Computed values

Task: estimate the DFT-PBEsol result for Ti2Sn in P63/mmc (+1.5% biaxial strain in the (0001) plane) (remark: without LO-TO splitting).
Answer: highest optical phonon frequency at Γ 292 cm⁻¹

Experimentally, unstrained ZnGa2O4 (Fd-3m) has a highest zone-centre phonon of 714 cm⁻¹ (Raman).
Task: estimate the DFT-PBEsol result for spinel zinc gallium oxide (+1.5% uniaxial strain along [110]) (remark: without LO-TO splitting).
Answer: highest optical phonon frequency at Γ 677 cm⁻¹

Q: What does optB88-vdW give for BaAg2Br8 in I422 (remark: without LO-TO splitting)?
A: The highest optical phonon frequency at Γ is 202 cm⁻¹.

Q: What does DFT (r2SCAN) give for AgAl<sub>2</sub>S<sub>3</sub>I in Cm (remark: without LO-TO splitting)?
A: The highest optical phonon frequency at Γ is 463 cm⁻¹.

As measured, unstrained Cs2AgBiBr6 (Fm-3m) has a highest zone-centre phonon of 177.3 cm⁻¹ (single crystal, multi-wavelength Raman spectroscopy).
Q: What does DFT-PBEsol give for caesium silver bismuth bromide in Fm-3m (+1% biaxial strain in the (001) plane) (remark: without LO-TO splitting)?
A: The highest optical phonon frequency at Γ is 172 cm⁻¹.

Task: estimate the DFT-PBEsol result for Al<sub>3</sub>BP<sub>4</sub> in P-4m2 (remark: without LO-TO splitting).
Answer: highest optical phonon frequency at Γ 627 cm⁻¹

As measured, unstrained KNbO3 (R3m) has a highest zone-centre phonon of 600 cm⁻¹ (A1(TO) frequency).
Task: estimate the DFT-PBEsol result for rhombohedral potassium metaniobate in R3m (+0.75% uniaxial strain along [1-100]) (remark: doubtful: the cells may differ in a second way, such as a distortion that only some of them made, so their differences needn't come from the stated change; without LO-TO splitting).
Answer: highest optical phonon frequency at Γ 572 cm⁻¹

Task: estimate the DFT-PBEsol result for ordered ZnS<sub>0.5</sub>Te<sub>0.5</sub> in R3m (remark: without LO-TO splitting).
Answer: highest optical phonon frequency at Γ 323 cm⁻¹

Q: What does optB86b-vdW give for ZrIrAuIn in F-43m (remark: without LO-TO splitting)?
A: The highest optical phonon frequency at Γ is 162 cm⁻¹.

Task: estimate the DFT-PBEsol result for CaAgAs in I4/mmm (remark: without LO-TO splitting).
Answer: highest optical phonon frequency at Γ 198 cm⁻¹

Q: What does DFT-PBEsol give for YRuCu in Imma (+2% biaxial strain in the (001) plane) (remark: without LO-TO splitting)?
A: The highest optical phonon frequency at Γ is 257 cm⁻¹.

Q: What does DFT-PBEsol give for Ba<sub>2</sub>Rh<sub>2</sub>Zn in R-3m (remark: without LO-TO splitting)?
A: The highest optical phonon frequency at Γ is 217 cm⁻¹.

Q: What does DFT (r2SCAN) give for platinous sulfide in P4<sub>2</sub>/m (+0.75% biaxial strain in the (001) plane) (remark: without LO-TO splitting)?
A: The highest optical phonon frequency at Γ is 442 cm⁻¹.

Q: What does DFT (r2SCAN) give for LuCu<sub>4</sub>In in F-43m (+1.2% biaxial strain in the (001) plane) (remark: without LO-TO splitting)?
A: The highest optical phonon frequency at Γ is 273 cm⁻¹.

Experimentally, SrO (Fm-3m) has a highest zone-centre phonon of 224 cm⁻¹.
Task: estimate the PET-OMAD-S (machine-learned potential) result for strontium monoxide in P6<sub>3</sub>/mmc (started as P63/mmc) (remark: without LO-TO splitting).
Answer: highest optical phonon frequency at Γ 315 cm⁻¹

Q: What does optPBE-vdW give for BeCdSeTe in Pmm2 (remark: without LO-TO splitting)?
A: The highest optical phonon frequency at Γ is 444 cm⁻¹.